Simulation summary

[r2SCAN] cubic beryllium aluminum oxide in Fd-3m: atomic volume = 8 Å^3/atom; vs lab value: BeAl2O4 (Pnma): volume 8.16 Å³/atom (diffraction)
[r2SCAN] KCu3Se2 in P-3m1: formation energy = -0.5 eV atom⁻¹
[r2SCAN] monoclinic Sc4Zr2Cu8Be12Zn3 in C2/m: formation energy = -0.3 eV atom⁻¹
[HSEsol] tetragonal Li2SrBr4 in P4122: formation energy = -1.9 eV atom⁻¹
[r2SCAN+rVV10] tetragonal La2ON in I41/amd, (101) surface plane: work function = 2.5 eV
[a learned potential, on slabs that it relaxed and DFT didn't] tetragonal RbHfON in P4/nmm, face: (0 0 1): Wulff-averaged surface energy from slabs optimized by a machine learning interatomic potential without DFT relaxation = 0.56 J m-2, surface area share of the dominant form in the equilibrium morphology (slabs relaxed by ML potential, not DFT) = 65 %, flatness of the equilibrium crystal shape from slabs relaxed with a machine-learning potential rather than DFT = 3.63, Wulff shape elongation (MLIP-relaxed slabs, no DFT relaxation) = 1, sphericity of the equilibrium crystal shape from slabs relaxed with a machine-learning potential rather than DFT = 0.67, Wulff area fraction of {001} from slabs relaxed with a machine-learned potential and not with DFT = 65 %
[r2SCAN] LuHf2N2 in R-3m, neutral N vacancy: net moment change per monovacancy (ΔM_vac) = 0.00 μ_B
[r2SCAN] Sr2Bi in I-42d: formation energy = -0.9 eV atom⁻¹
[HSE06] tetragonal CuGaSiSe4 in I-4: calculated direct band gap = 1.78 eV, calculated band-gap energy (incl. SOC) = 1.67 eV, ρ = 4.93 g/cm3, signed distance to the hull of all other phases (positive above) = 45 meV/atom; vs lab value: CuGaSiSe4 (tetragonal): density 4.71 g/cm³ (calculated from X-ray cell)
[r2SCAN+rVV10] orthorhombic ruthenium monosilicide in Cmcm: net magnetization = 0.0 μB per atom
[r2SCAN+rVV10] hexagonal Cs3LaThSnS6 in P6322: net magnetization = 0.0 μB per atom
[HSE06] orthorhombic rubidium bromide in Cmcm: calculated direct band gap = 5.48 eV; vs lab value: RbBr (rocksalt, Fm-3m): band gap 7.4 eV
[r2SCAN] LiAu14Zn10In3 in P63/mmc, interstitial H: single-atom hydrogen binding energy in the host = -0.60 eV, excess volume of the cell with one added H atom over the pristine cell = 4.8 Å^3, ΔM_tot of the cell on adding one H atom = 0.00 μ_B
[r2SCAN+U] LiCa3Fe12Ti16O48 in Fmm2: atomic volume = 10 Å^3/atom
[DD-r2SCANH with spin-orbit coupling] Ba3PbSe4 in Pm-3m: calculated E_g = 1.3 eV
[r2SCAN+rVV10] Ca4Al2Sb2Te3 in P63/mmc: formation energy = -1.3 eV atom⁻¹
[DD-r2SCANH with spin-orbit coupling] β-PbO in Pbcm: calculated E_g = 3.5 eV; vs lab value: band gap 2.7 eV (β-PbO massicot, orthorhombic)
[r2SCAN] Al2CS in Pmc21, (010) surface: surface energy = 0.6 J m-2
[G0W0@r2SCAN] NaSi3BO8 in P-1: quasi-particle gap from single-shot GW = 9.11 eV
[r2SCAN] rhombohedral Ac2AsSe in R-3m: atomic volume = 33 Å^3/atom
[r2SCAN] NaCaPd8Al2 in P4/nmm, interstitial B: single-atom boron binding energy in the host = 2.29 eV, excess volume of the cell with one added B atom over the pristine cell = 6.8 Å^3, ΔM_tot of the cell on adding one B atom = 0.00 μ_B
[r2SCAN+U] Fe2VO4(AsO4) in Amm2: atomic volume = 12 Å^3/atom
[r2SCAN] hexagonal ScWCN in P63mc: ρ = 9.94 g/cm3, signed distance to the hull of all other phases (positive above) = 147 meV/atom, E_coh = 7.13 eV atom⁻¹, Fermi-level density of states = 0.00 per eV per atom
[HSE06] orthorhombic Cs3NbSe4 in Pnma: calculated E_g = 3.0 eV
[r2SCAN+rVV10] tetragonal Rb8Hg4InSn2VTe16 in P-42m: formation energy = -0.7 eV atom⁻¹
[r2SCAN] orthorhombic arsenic(III) oxide in Pccn: formation energy = -1.2 eV atom⁻¹; vs lab value: As2O3 (phase not stated): formation enthalpy -653.6 kJ/mol, or -1.355 eV/atom (298 K)
[r2SCAN+rVV10] orthorhombic AlNbMoO6 in Cmmm, (010) surface plane: surface energy = 1.4 J m-2
[r2SCAN] MnNi in P21/m: shear modulus G = 74 GPa, Young's modulus = 191 GPa
[r2SCAN+rVV10] Ag in Cmmm: ρ = 9.79 g/cm3, signed distance to the hull of all other phases (positive above) = 90 meV/atom, E_coh = 3.08 eV atom⁻¹, Fermi-level density of states = 0.27 per eV per atom; vs lab value: Ag (Fm-3m): density 10.49 g/cm³ (at STP), cohesive energy 284.55 kJ/mol (298 K)
[r2SCAN] orthorhombic Tl2Mg13Cd4Te18 in Pmm2: atomic volume = 34 Å^3/atom
[r2SCAN] tetragonal KNi4P3 in P4/mmm: bulk modulus K = 72 GPa
[HSE06] rhombohedral Li2Mg2GeTe in R-3m: calculated direct band gap = 1.77 eV, calculated band-gap energy (incl. SOC) = 0.98 eV